Simulation summary

Mg3Sn2O5 (Immm)
functional: DFT (PBE)
density: 4.840 g/cm^3
mean nearest-neighbour distance: 2.100 angstrom
a: 3.103 angstrom
b lattice parameter: 4.218 angstrom
unit cell dimension c: 20.47 angstrom
mean distance d_avg of the 6 nearest atoms from the Sn site: 2.581 angstrom

LiCuFBr (P3m1)
functional: DFT (PBEsol)
density: 4.048 g/cm^3
mean nearest-neighbour distance: 2.071 angstrom
a: 4.097 angstrom
unit cell dimension c: 4.780 angstrom
mean distance d_avg of the 4 nearest atoms from the F site: 2.217 angstrom

LaScO3 (P3m1)
functional: DFT (PBEsol)
density: 5.681 g/cm^3
mean nearest-neighbour distance: 2.180 angstrom
a: 3.680 angstrom
unit cell dimension c: 5.780 angstrom
mean distance d_avg of the 4 nearest atoms from the Sc site: 2.098 angstrom
experiment: LaScO3 (perovskite, Pnma): density = 5.786 g/cm³ (from unit-cell volume)

Sn2CGe (P-4m2)
functional: DFT (PBEsol)
density: 6.177 g/cm^3
mean nearest-neighbour distance: 2.350 angstrom
a: 3.906 angstrom
unit cell dimension c: 5.674 angstrom
mean distance d_avg of the 2 nearest atoms from the Sn site: 2.278 angstrom

cubic scandium oxide
functional: DFT (PBEsol)
density: 3.907 g/cm^3
mean nearest-neighbour distance: 2.080 angstrom
a: 9.788 angstrom
mean distance d_avg of the 6 nearest atoms from the Sc site: 2.109 angstrom
experiment: density = 3860 kg/m³ (cubic), a = 9.845 Å (cubic)

ZnCo (Pm-3m)
functional: DFT (PBEsol)
density: 9.074 g/cm^3
mean nearest-neighbour distance: 2.454 angstrom
a: 2.833 angstrom
mean distance d_avg of the 8 nearest atoms from the Co site: 2.454 angstrom

cubic strontium zirconate
functional: DFT-LDA
density: 5.453 g/cm^3
mean nearest-neighbour distance: 2.221 angstrom
a: 4.103 angstrom
mean distance d_avg of the 6 nearest atoms from the Zr site: 2.051 angstrom
experiment: density = 5.48 g/cm³ (cubic perovskite, pycnometry), a = 4.154 Å (cubic perovskite, high-temperature phase, stable above 1360 K)

BaCaNb2O6 (P4/mmm)
functional: DFT (PBEsol)
density: 5.823 g/cm^3
mean nearest-neighbour distance: 2.167 angstrom
a: 4.032 angstrom
unit cell dimension c: 8.054 angstrom
mean distance d_avg of the 12 nearest atoms from the Ba site: 2.891 angstrom

In2PAs (Pmn2_1)
functional: DFT (PBEsol)
density: 5.207 g/cm^3
mean nearest-neighbour distance: 2.567 angstrom
a: 4.222 angstrom
b lattice parameter: 7.314 angstrom
unit cell dimension c: 6.929 angstrom
mean distance d_avg of the 4 nearest atoms from the In site: 2.591 angstrom

HfZrTaO6 (P-3m1), P-3m1 ordering, 33% unlike pairs
functional: DFT (PBE)
density: 9.299 g/cm^3
mean nearest-neighbour distance: 2.177 angstrom
a: 3.579 angstrom
unit cell dimension c: 17.60 angstrom

Sc2LuAl3O9 (Cmmm)
functional: DFT (PBE)
density: 5.511 g/cm^3
mean nearest-neighbour distance: 1.927 angstrom
a: 5.176 angstrom
b lattice parameter: 15.61 angstrom
unit cell dimension c: 3.654 angstrom
mean distance d_avg of the 20 nearest atoms from the Lu site: 2.835 angstrom

NaLiAl2Se4 (P4/mmm)
functional: DFT (PBE)
density: 4.215 g/cm^3
mean nearest-neighbour distance: 2.629 angstrom
a: 5.473 angstrom
unit cell dimension c: 5.258 angstrom
mean distance d_avg of the 6 nearest atoms from the Al site: 2.701 angstrom

CoNiSi (F-43m)
functional: DFT-LDA
density: 6.734 g/cm^3
mean nearest-neighbour distance: 2.268 angstrom
a: 5.238 angstrom
mean distance d_avg of the 4 nearest atoms from the Co site: 2.268 angstrom

AuGaTe2 (P4/nmm)
functional: PBE+D3(BJ)
density: 9.114 g/cm^3
mean nearest-neighbour distance: 2.857 angstrom
a: 4.073 angstrom
unit cell dimension c: 11.46 angstrom
mean distance d_avg of the 6 nearest atoms from the Te site: 2.876 angstrom

TiS2 (P-3m1)
functional: PBE+D3(BJ)
density: 3.461 g/cm^3
mean nearest-neighbour distance: 2.410 angstrom
a: 3.359 angstrom
unit cell dimension c: 5.498 angstrom
mean distance d_avg of the 6 nearest atoms from the Ti site: 2.410 angstrom
experiment: density = 3.22 g/cm³ (approximate), a = 3.4 Å (powder X-ray diffraction)

Sn5C3Ge2 (R3m)
functional: DFT (PBEsol)
density: 6.383 g/cm^3
mean nearest-neighbour distance: 2.358 angstrom
a: 3.541 angstrom
unit cell dimension c: 55.69 angstrom
first-shell ⟨d⟩ at the Sn site: 2.691 angstrom

MgZnGa4O8 (F-43m), +1.2% isotropic strain within the (110) plane
functional: DFT (PBE)
density: 5.363 g/cm^3
mean nearest-neighbour distance: 2.014 angstrom
minimum distance from Mg to its nearest neighbors: 2.000 angstrom
distance from Mg to its farthest first-shell neighbor: 2.014 angstrom
strain component in the direction normal to (110): -0.832 %

ZrMoSe4 (P-6m2)
functional: rev-vdW-DF2
density: 6.118 g/cm^3
mean nearest-neighbour distance: 2.623 angstrom
a: 3.489 angstrom
unit cell dimension c: 12.95 angstrom
mean distance d_avg of the 3 nearest atoms from the Se site: 2.623 angstrom

VPtS2Se2 (P3m1)
functional: PBE+D3(BJ)
density: 6.689 g/cm^3
mean nearest-neighbour distance: 2.425 angstrom
a: 3.493 angstrom
unit cell dimension c: 22.00 angstrom
mean distance d_avg of the 6 nearest atoms from the V site: 2.460 angstrom

Be3HgO4 (Amm2)
functional: DFT (PBE)
density: 5.980 g/cm^3
mean nearest-neighbour distance: 1.672 angstrom
a: 2.804 angstrom
b lattice parameter: 7.101 angstrom
unit cell dimension c: 8.133 angstrom
mean distance d_avg of the 4 nearest atoms from the Hg site: 2.222 angstrom

IrAl6 (I4/mmm)
functional: DFT (PBEsol)
density: 5.379 g/cm^3
mean nearest-neighbour distance: 2.732 angstrom
a: 2.845 angstrom
unit cell dimension c: 27.01 angstrom
mean distance d_avg of the 8 nearest atoms from the Ir site: 2.582 angstrom

Hf2MoTiO8 (Pm)
functional: DFT (PBEsol)
remark: not the ground state
density: 8.092 g/cm^3
mean nearest-neighbour distance: 2.008 angstrom
a: 5.267 angstrom
b lattice parameter: 3.351 angstrom
unit cell dimension c: 7.547 angstrom
conventional unit cell angle β: 104.4 degrees

Zr2Al3C4 (P6_3/mmc)
functional: r2SCAN meta-GGA
density: 4.792 g/cm^3
mean nearest-neighbour distance: 2.109 angstrom
a: 3.349 angstrom
unit cell dimension c: 22.23 angstrom
mean distance d_avg of the 6 nearest atoms from the Zr site: 2.408 angstrom
experiment: Zr2Al3C4 (P63/mmc): a = 3.34 Å (film, in-plane X-ray diffraction); Zr2Al3C4 (P63mc): density = 4.73 g/cm³ (ceramic)

CSi11 (P3m1)
functional: DFT (PBEsol)
density: 2.411 g/cm^3
mean nearest-neighbour distance: 2.235 angstrom
a: 3.726 angstrom
unit cell dimension c: 18.39 angstrom
mean distance d_avg of the 4 nearest atoms from the C site: 2.141 angstrom